DFT results

trigonal BaZnO₂ in P3₁21, trigonal / LAK (remark: doubtful: it includes the strain energy of another functional's geometry) / formation enthalpy -2.3 eV atom⁻¹
elpasolite Cs₂NaLuCl₆ / HSE / formation enthalpy -2.3 eV atom⁻¹; vs experiment: formation enthalpy = -2390 kJ/mol, or -2.48 eV/atom (ideal cryolite (elpasolite), cubic, single crystal, 298 K, solution calorimetry with thermochemical cycle)
rhombohedral KSr₂InBr₆ in R3, rhombohedral / HSE / formation enthalpy -2.0 eV atom⁻¹
tetragonal SrLaSi₄ in I-4m2, tetragonal / PET-MAD-S 1.6 (machine-learned potential) / formation enthalpy -0.6 eV atom⁻¹
Ca2MgCo2 in Immm / GGA-PBEsol / formation enthalpy 0.2 eV atom⁻¹
Ba2ZnO3 in Cmc21 / rev-vdW-DF2 (remark: doubtful: it includes the strain energy of another functional's geometry) / formation enthalpy -2.4 eV atom⁻¹
Sr2LaNbO6 in R-3 / SevenNet-l3i5 (machine-learned potential) / formation enthalpy -3.0 eV atom⁻¹
orthorhombic Co₂Ni₃Ru₃ in Immm, orthorhombic / SevenNet-0 (machine-learned potential) / formation enthalpy 0.1 eV atom⁻¹
rhombohedral NaBa₂CsCl₆ in R3, rhombohedral / PET-MAD-S 1.6+D3(BJ) (machine-learned potential) / formation enthalpy -2.6 eV atom⁻¹
Sn3Si7 in R3m / r²SCAN / formation enthalpy 0.1 eV atom⁻¹
orthorhombic Mo₂NiB₂ / MACE-MPA-0 (machine-learned potential) / formation enthalpy -0.5 eV atom⁻¹
Zn5SnSi in P4/mmm / LDA / formation enthalpy 0.2 eV atom⁻¹
LaAgIn5 in P4/mmm / PBEsol+D3(BJ) / formation enthalpy -0.3 eV atom⁻¹
orthorhombic Mo₂TiSi₃ in Amm2, orthorhombic / r²SCAN / formation enthalpy -0.4 eV atom⁻¹
rhombohedral Zr₂ZnC in R-3m, rhombohedral / LAK (remark: doubtful: it includes the strain energy of another functional's geometry) / formation enthalpy -0.6 eV atom⁻¹
MgSnO3 in P21/m / GGA-PBEsol / formation enthalpy -2.1 eV atom⁻¹
orthorhombic Sc₂TiNb₃Mo₃Ga₃ in Cmm2, orthorhombic / PET-OMAD-S (machine-learned potential) / formation enthalpy -0.3 eV atom⁻¹
tetragonal LaAgSb in I4₁md, tetragonal / r²SCAN+rVV10+SOC (remark: doubtful: it includes the strain energy of another functional's geometry) / formation enthalpy -0.8 eV atom⁻¹
tetragonal Hf₈Ag₂CuNi in I4/mmm, tetragonal / HSE / formation enthalpy -0.2 eV atom⁻¹
MgAl₂O₄ spinel / r²SCAN / formation enthalpy -3.3 eV atom⁻¹; vs experiment: formation enthalpy = -553 kcal/mol (spinel, 298 K)
monoclinic Li₂Mg₂AlGaO₆ in C2, monoclinic / GGA-PBEsol / formation enthalpy -2.5 eV atom⁻¹
monoclinic K₂Na₂SnO₄ in C2/m, monoclinic / r²SCAN / formation enthalpy -1.6 eV atom⁻¹
monoclinic Na₅BiF₈ in C2/m, monoclinic / GGA-PBEsol (remark: doubtful: it relaxed to a cell whose proportions differ from the given one's by over 8%) / formation enthalpy -2.6 eV atom⁻¹
Sc3MgGa2 in P4/mmm / PET-OMAD-S (machine-learned potential) / formation enthalpy -0.5 eV atom⁻¹